DFT results

Formula & Space group & Case & experimental value & Method & Volume [Å³ per atom] \\
\hline
beta-Ge3N4 & P6_3/m & - & - & DFT-r2SCAN & 12 \\
LuAuSn & F-43m & - & volume = 23.58 Å³/atom (diffraction) & DFT-PBEsol & 24 \\
AgPt2YO4 & I4/mmm & - & - & DFT-PBEsol & 13 \\
YGaN2 & R-3m & - & - & DFT-r2SCAN & 12 \\
CdHgSn2S4 & P3m1 & - & - & DFT-r2SCAN & 27 \\
ScSbSeTe2 & R3m & -2% (0001) biaxial strain & - & DFT (LDA) & 27 \\
VFeP2O8 & P2_1/m & - & - & PBE+U & 12 \\
double perovskite Ca2TiSiO6 & - & [001] axis strained uniaxially by +1.2% & unstrained Ca2TiSiO6 (Fm-3m): volume = 10.17 Å³/atom (diffraction) & PET-OMat-S (machine-learned potential) & 11 \\
NdMn2In9 & Cmmm & - & - & DFT-PBE & 24 \\
NbMoS2Se2 & P3m1 & -3.6% (0001) biaxial strain & - & PBE+D3(BJ) & 18 \\
TaNi2 & I4/mmm & at a pressure of 6 GPa & TaNi2 (I4/mmm) at ambient pressure: volume = 13.11 Å³/atom (diffraction) & DFT-PBEsol & 12 \\
CoNi3Si8 & Cmmm & +3% biaxial strain in the (001) plane & - & MACE-MPA-0 (machine-learned potential) & 14 \\
pyrite-type CdS2 & - & - & - & PET-OMat-S (machine-learned potential) & 22 \\
Fe8Co7Ni & P4/mmm & at a pressure of 6 GPa & - & DFT-PBE & 11 \\
Ge2SiC & P-6m2 & at 4 GPa & - & rev-vdW-DF2 & 17 \\
RbAlF4 & P4/mmm & - & volume = 14.07 Å³/atom (diffraction) & PET-MAD-S 1.6 (machine-learned potential) & 14 \\
Cd2SbI & P-6m2 & at a pressure of 0.5 GPa & - & PBEsol+SOC & 29 \\
MoSTe & R3m & - & - & DFT (LDA) & 20 \\
Y3Sc2GaN6 & Cm & - & - & DFT-PBEsol & 13 \\
TaWC2 & P4/mmm & - & - & DFT-r2SCAN & 11 \\
NbSi2C3 & P3m1 & - & - & DFT-PBEsol & 12 \\
In4AlN5 & I4/mmm & - & - & DFT-r2SCAN & 12 \\
WPb2 & P6_222 & at a pressure of 1 GPa & - & DFT-PBE & 23 \\
ordered BaCuP0.5Sb0.5 & P-6m2 & +2% (0001) biaxial strain & - & DFT-PBEsol & 26 \\